First-principles data

Formula; Symmetry; Case; experiment; Functional; Result
Ni2Pt2GeSi3; Pm; -1.6% uniaxial strain along [010]; -; MACE-MPA-0 (machine-learned potential); "strain energy 1.036 meV per atom; longitudinal stress in uniaxial tension (+) or compression (−) -1.453 GPa"
Si11GeN16; P1; +2% uniaxial strain along [001], other dimensions held; -; r2SCAN; calculated direct band gap 4.874 eV
CoIn3; P6_3/mmc; -; CoIn3 (P42/mnm): volume = 20.70 Å³/atom (diffraction); r2SCAN; atomic volume 24 Å³ per atom
Nb2O5; Pmm2; +1% biaxial strain in the (010) plane, other dimensions held; Nb2O5 (α): electron mass = 4 m_e (oxygen-deficient, n-type, Seebeck effect); PBEsol; CBM effective mass 0.58 mₑ
NaLiPd6; C2/m; +1% biaxial strain in the (001) plane; -; PET-OMat-S (machine-learned potential); "strain energy 1.120 meV per atom; average of the two in-plane principal stresses (tension taken as positive) 1.187 GPa"
CsBa2PI2; P-6m2; +3.38% shear strain between [0001] and [11-20]; -; optB86b-vdW; CBM effective mass 0.40 mₑ
ScPb2BiO6; Fm-3m; -; -; SevenNet-l3i5 (machine-learned potential); atomic volume 15 Å³ per atom
In6SbAs5; P3m1; -; -; PET-MAD-S 1.6+D3(BJ) (machine-learned potential); atomic volume 29 Å³ per atom